Calculated properties

Task: estimate the HSE06 result for W3Te4 (R-3, rhombohedral) (remark: without spin-orbit coupling).
Answer: calculated energy band gap 0.00 eV

When BeS (F-43m) is measured, the band gap is 5.5 eV.
Q: What does HSE06 give for zinc-blende BeS (F-43m)?
A: The calculated energy band gap is 4.07 eV.

Task: estimate the r2SCAN+U result for Li3NiFeSc3O8 (C222).
Answer: calculated energy band gap 2.64 eV

Q: What does DD-r2SCANH give for LiBeVO4 (R3, rhombohedral)?
A: The calculated energy band gap is 6.68 eV.

Task: estimate the HSE06 result for La3Cu3As4 (I-43d, cubic).
Answer: calculated energy band gap 0.90 eV

Q: What does r2SCANh give for Sr2AgGe3(PO4)6 (P1, triclinic)?
A: The calculated energy band gap is 1.36 eV.

Experiment gives Cu2WO4 (P1) a band gap of 1.97 eV (powder, diffuse reflectance).
Task: estimate the HSE06 result for Cu2WO4 (C2/c, monoclinic).
Answer: calculated energy band gap 2.27 eV

Q: What does r2SCANh give for RbK2NaIn4O8 (R-3m)?
A: The calculated energy band gap is 3.63 eV.

Experimentally, PdS2 (Pbca) has a band gap of 0.7 eV.
Task: estimate the HSE06 with spin-orbit coupling result for PdS2 (P21/c, monoclinic).
Answer: calculated energy band gap 1.49 eV

Q: What does r2SCAN give for Bi2Mg6O9 (P-3, trigonal)?
A: The calculated energy band gap is 2.93 eV.

Q: What does r2SCANh give for HgGaO2 (P2/m, monoclinic)?
A: The calculated energy band gap is 0.59 eV.

Task: estimate the HSE06 result for LiFeO2 (Pnma, orthorhombic).
Answer: calculated energy band gap 2.85 eV

Task: estimate the HSE06 result for LiBeSb (P63mc, hexagonal).
Answer: calculated energy band gap 1.50 eV

Task: estimate the HSE06 result for Cu5Sc3In2O10 (P-1, triclinic).
Answer: calculated energy band gap 2.96 eV

Q: What does HSE06 give for LuBiSc2(BO3)4 (P1, triclinic)?
A: The calculated energy band gap is 5.40 eV.

Q: What does r2SCAN+rVV10 give for Li2TlCa4InO8 (P2, monoclinic)?
A: The calculated energy band gap is 2.47 eV.